Calculated properties

* chalcopyrite CuInS2 [I-42d, No. 122]: HSE06 hybrid DFT computed minimum vertical gap between the valence and conduction bands 1.20 eV, computed energy gap including spin-orbit interaction 1.19 eV [experiment: band gap 1.5 eV (optical absorption and thermoreflectance), band gap 1.57 eV]
* rhombohedral NaLi2In3Rh4F24 [R-3, No. 148]: HSE06 hybrid DFT computed minimum vertical gap between the valence and conduction bands 3.53 eV
* tetragonal NaLa(O2)2 [I4_1/amd, No. 141]: HSE06 hybrid DFT computed minimum vertical gap between the valence and conduction bands 5.10 eV
* rhombohedral KBa6CaBi3Te3 [R3, No. 146]: HSE06 hybrid DFT computed minimum vertical gap between the valence and conduction bands 1.70 eV, computed energy gap including spin-orbit interaction 1.22 eV
* SrBON [P21/c]: HSE06 hybrid DFT computed minimum vertical gap between the valence and conduction bands 4.81 eV
* cubic double perovskite NaBa2OsO6: HSE06 hybrid DFT computed minimum vertical gap between the valence and conduction bands 1.18 eV
* TiGe2O6 [Pnnm]: HSE06 hybrid DFT computed minimum vertical gap between the valence and conduction bands 3.05 eV, computed energy gap including spin-orbit interaction 3.05 eV
* Ba2InNbO6 [Fm-3m]: HSE06 hybrid DFT computed minimum vertical gap between the valence and conduction bands 5.17 eV, computed energy gap including spin-orbit interaction 5.12 eV
* rhombohedral Sr3Sc4O9 [R3, No. 146]: HSE06 hybrid DFT computed minimum vertical gap between the valence and conduction bands 5.40 eV
* cubic PtSbAs [P2_13, No. 198]: HSE06 hybrid DFT computed minimum vertical gap between the valence and conduction bands 0.79 eV, computed energy gap including spin-orbit interaction 0.41 eV
* AgAlP2S6 [P21]: HSE06 hybrid DFT computed minimum vertical gap between the valence and conduction bands 3.12 eV
* monoclinic Ac2Mo3O12 [C2/c, No. 15]: HSE06 hybrid DFT computed minimum vertical gap between the valence and conduction bands 5.23 eV
* monoclinic SrCu2SiSe4 [C2, No. 5]: r2SCANh computed minimum vertical gap between the valence and conduction bands 1.91 eV, density 4.90 g/cc
* cubic Mg27Te23S4 [F-43m, No. 216]: HSE06 hybrid DFT computed minimum vertical gap between the valence and conduction bands 2.89 eV
* tetragonal Sr9Bi2Te6 [P-4m2, No. 115]: HSE06 hybrid DFT computed minimum vertical gap between the valence and conduction bands 0.80 eV, computed energy gap including spin-orbit interaction 0.30 eV
* 2H beta-GaSe: r2SCAN+D4 computed minimum vertical gap between the valence and conduction bands 1.51 eV [experiment: smallest direct gap 1.97 eV (powder, diffuse reflectance)]
* trigonal AuI [P3_221, No. 154]: HSE06+D3 computed minimum vertical gap between the valence and conduction bands 2.77 eV, computed energy gap including spin-orbit interaction 2.24 eV, density 8.71 g/cc, ΔE vs. competing phases 52 meV per atom [experiment: AuI (P42/ncm): density 8.25 g/cm³ (293 K, pycnometry)]
* chalcopyrite BeSiAs2: HSE06 hybrid DFT computed minimum vertical gap between the valence and conduction bands 1.64 eV, computed energy gap including spin-orbit interaction 1.54 eV
* orthorhombic Bi3GaO6 [Cmc2_1, No. 36]: HSE06 hybrid DFT computed minimum vertical gap between the valence and conduction bands 3.79 eV
* AlHf2TaO8 [P2]: HSE06 hybrid DFT computed minimum vertical gap between the valence and conduction bands 5.42 eV, computed energy gap including spin-orbit interaction 5.13 eV
* BeZnAsI [Pna21]: HSE06 hybrid DFT computed minimum vertical gap between the valence and conduction bands 3.06 eV, computed energy gap including spin-orbit interaction 2.81 eV
* tetragonal CuNiMn2S4 [I-42m, No. 121]: HSE06 hybrid DFT computed minimum vertical gap between the valence and conduction bands 0.55 eV
* tetragonal KGaO2 [I-42d, No. 122]: HSE06 hybrid DFT computed minimum vertical gap between the valence and conduction bands 4.89 eV
* tetragonal Ba2LuScH2O4 [I4/mmm, No. 139]: r2SCAN meta-GGA computed minimum vertical gap between the valence and conduction bands 3.23 eV